HSE06+D3 run on C6H10Cl4N4Pt [P-1, no. 2], at 1 GPa finished: volume per atom = 11.9 Å³/atom [measured: C6H10Cl4N4Pt (P-1) at ambient pressure: volume 12.15 Å³/atom (293 K, diffraction)]
r²SCAN run on NiBiNO [P4/nmm], at 3 GPa finished: volume per atom = 13.1 Å³/atom
GGA-PBEsol run on AsHf2Mg2Sb [Cmcm, no. 63] finished: volume per atom = 21.1 Å³/atom
rev-vdW-DF2 run on Mo-Pt compound MoPt2 [Immm, no. 71], at 12 GPa finished: volume per atom = 14.7 Å³/atom [measured: MoPt2 (Immm) at ambient pressure: volume 14.77 Å³/atom (diffraction)]
rVV10 run on C5H5NO [P41212, no. 92], at 4 GPa finished: volume per atom = 7.7 Å³/atom [measured: C5H5NO (P41212) at ambient pressure: volume 8.40 Å³/atom (295 K, diffraction)]
r2SCAN+D3(BJ) run on SSe3Sn2 [Cm, no. 8] finished: volume per atom = 32.1 Å³/atom
GGA-PBEsol run on cobalt nickel tungsten phosphide (CoNiW2P4) [P-3m1, no. 164], at 3 GPa finished: volume per atom = 12.9 Å³/atom
GGA-PBEsol run on AsCu3Se4 [P-43m, no. 215] finished: volume per atom = 21.2 Å³/atom